NaTaF6 (sodium hexafluorotantalate) (space group P42/mcm, #132) | WC | theoretical VBM–CBM gap 6.11 eV
CrPd2Ag (space group P4/mmm, #123), pressure: 8 GPa | HSE06 | theoretical VBM–CBM gap 0.00 eV
Pt3Co4Ge4 (space group P3m1) | PBEsol | theoretical VBM–CBM gap 0.00 eV
LaSc3Se6 (space group Imm2, #44) | PBEsol | theoretical VBM–CBM gap 0.57 eV
Cd5MgSe4Te2 (space group P3m1, #156) | HSE06 | theoretical VBM–CBM gap 1.12 eV
Sr2V2O7 (space group Cmcm) | HSE06 | theoretical VBM–CBM gap 2.44 eV; vs expt.: Sr2V2O7 (P-1): band gap = 2.97 eV (powder, UV-visible absorption edge)
γ-selenium dioxide, under +3.6% shear between [001] and [100] | B1WC | theoretical VBM–CBM gap 4.95 eV
VMoP2 (space group P3m1, #156) | HSE06 | theoretical VBM–CBM gap 0.00 eV
Fe3CoNi8 (space group Cmmm, #65), +1% (001) biaxial strain | mBEEF | theoretical VBM–CBM gap 0.00 eV
Ca2Cu6P5 (space group I4/mmm, #139), -0.8% (001) biaxial strain | optB88-vdW | theoretical VBM–CBM gap 0.00 eV; vs expt.: unstrained Ca2Cu6P5 (I4/mmm): band gap = 0 eV (a metal, no gap)
ordered Si0.375Ge0.625 (space group R3m, #160) | B3PW91 | theoretical VBM–CBM gap 1.46 eV
MoNi5 (space group P-62m, #189), pressure: 20 GPa | WC | theoretical VBM–CBM gap 0.00 eV
RhPt8 (space group I4/mmm, #139), -0.75% [001] uniaxial strain | HSEsol | theoretical VBM–CBM gap 0.00 eV
In4PBi2Sb (space group I-4, #82) | PBEsol | theoretical VBM–CBM gap 0.00 eV
SnMo2S2Se4 (space group P3m1, #156) | HSE06 | theoretical VBM–CBM gap 0.00 eV
Ir2CoPdSi2 (space group P3m1), -3% biaxial strain in the (0001) plane, other dimensions held | SOGGA | theoretical VBM–CBM gap 0.00 eV